Within r²SCAN+rVV10, SrHgSiSe4 (space group Ama2) is found to have a volume of 27.2 Å³/atom.

Within r2SCAN meta-GGA, trigonal In24O72Si23Sn (space group #149) is found to have a volume of 13.5 Å³/atom.

Within r²SCAN+rVV10, triclinic Cu2C5NH12Br3 (space group #2) is found to have a volume of 11.2 Å³/atom. As measured, it has a volume of 11.74 Å³/atom (173 K, diffraction).

Within r2SCAN meta-GGA, orthorhombic intermetallic BaMg5Cu2 (space group #71) is found to have a volume of 23.8 Å³/atom.

monoclinic Hf5Zr2N2 (hafnium zirconium nitride) (space group #12) was studied in r2SCAN meta-GGA, where its volume equals 18.2 Å³/atom.

monoclinic Dy3BiO3 (dysprosium bismuth oxide) (space group #12) was studied in r2SCAN meta-GGA, where its volume equals 18.7 Å³/atom.

Within r2SCAN meta-GGA, UFeZn2 (space group P21/m) is found to have a volume of 16.4 Å³/atom.

triclinic Fe7O32P8Sc (space group #1) was studied in r²SCAN+U, where its volume equals 16.2 Å³/atom.

Zr3Ta2C5 (space group R-3m) was studied in DFT (PBEsol), where its volume equals 11.9 Å³/atom.

cubic Cu64S (copper sulfide) (space group #225) (without spin polarization) was studied in r2SCAN meta-GGA, where its volume equals 11.6 Å³/atom.

Within HSEsol, triclinic Au12Bi16La11Si (space group #1) is found to have a volume of 26.8 Å³/atom.

Within r2SCAN meta-GGA, monoclinic intermetallic Y5Ir2 (space group #15) is found to have a volume of 26.4 Å³/atom.